compound, symmetry, case, experiment, method, remark, result
PdTe, "P63/mmc, hexagonal", with the lattice vectors of ScTe, -, RPBE, -, DOS near E_F (about ±0.2 eV) 0.670 states/eV per atom
CInTi2 MAX phase, -, -, -, LDA (VWN), -, DOS near E_F (about ±0.2 eV) 0.308 states/eV per atom
AgCuRhRu, "F-43m, cubic", with the lattice vectors of RuRhAgAl, -, GGA-PBE, -, DOS near E_F (about ±0.2 eV) 1.396 states/eV per atom; Fermi velocity averaged over the Fermi surface 2.351 10⁵ m/s; spin polarization near the Fermi level 28.05 %; maximum spin magnetic moment on a single atom 0.941 Bohr magnetons
C15 LaRh2, Fd-3m, -, -, r²SCAN, doubtful, DOS near E_F (about ±0.2 eV) 0.459 states/eV per atom
ordered Zr0.25Hf0.75C, "Pmmm, orthorhombic", with the lattice vectors of ZrTa3C4, -, LDA (VWN), -, DOS near E_F (about ±0.2 eV) 0.141 states/eV per atom
B19 WIr, Pmma, -0.75% biaxial strain in the (001) plane, -, DFT-LDA, -, DOS near E_F (about ±0.2 eV) 0.615 states/eV per atom; Fermi velocity averaged over the Fermi surface 5.876 10⁵ m/s
β-Sn, "I41/amd, tetragonal", -, -, PBEsol+SOC, -, DOS near E_F (about ±0.2 eV) 0.464 states/eV per atom; Fermi velocity averaged over the Fermi surface 12.73 10⁵ m/s
CdS2Sn, "P-4m2, tetragonal", with the lattice vectors of CdZnS2, -, r²SCAN, doubtful, DOS near E_F (about ±0.2 eV) 0.155 states/eV per atom
C2Nb, "P6/mmm, hexagonal", with the lattice vectors of NbB2, -, GGA-PBEsol, -, DOS near E_F (about ±0.2 eV) 0.506 states/eV per atom; Fermi velocity averaged over the Fermi surface 7.617 10⁵ m/s; Drude plasma energy ħω_p averaged over directions 9.857 eV; free-carrier plasma energy in the ab plane 9.902 eV; Drude plasma energy ħω_p along the c axis 9.769 eV; directionally averaged resistivity–mean free path product 4.344 10⁻¹⁶ Ω m²
CaNi2P2, "I4/mmm, tetragonal", -, -, MS2, -, DOS near E_F (about ±0.2 eV) 0.413 states/eV per atom
TaMo3N4, P-6m2, -, -, WC, -, DOS near E_F (about ±0.2 eV) 0.329 states/eV per atom
CHfN2Zr2, "I4/mmm, tetragonal", with the lattice vectors of Ti2HfCN2, -, GGA-PBE, -, DOS near E_F (about ±0.2 eV) 0.228 states/eV per atom
Al3Cu, "R-3m, rhombohedral", -, -, DFT-LDA, -, DOS near E_F (about ±0.2 eV) 0.334 states/eV per atom; Fermi velocity averaged over the Fermi surface 11.27 10⁵ m/s
LaZn, "Pm-3m, cubic", -, -, GGA-PBE, -, DOS near E_F (about ±0.2 eV) 1.001 states/eV per atom; Fermi velocity averaged over the Fermi surface 4.414 10⁵ m/s
Nb, -, -, "plasma energy 7.91 eV (from infrared Drude fit, optical), product of resistivity and mean free path 3.72 10⁻¹⁶ Ω m² (the material constant of Mayadas et al.)", GGA-PBE, -, DOS near E_F (about ±0.2 eV) 1.573 states/eV per atom; Fermi velocity averaged over the Fermi surface 5.429 10⁵ m/s; Drude plasma energy ħω_p averaged over directions 8.993 eV; directionally averaged resistivity–mean free path product 3.995 10⁻¹⁶ Ω m²
MoAl2, P6/mmm, -, -, r2SCAN+SOC, -, DOS near E_F (about ±0.2 eV) 0.513 states/eV per atom; Fermi velocity averaged over the Fermi surface 3.981 10⁵ m/s; arithmetic mean of the Voigt and Reuss shear moduli 77.38 GPa; Young's modulus (Voigt–Reuss–Hill average) 200.9 GPa; C11 265.0 GPa; C12 136.5 GPa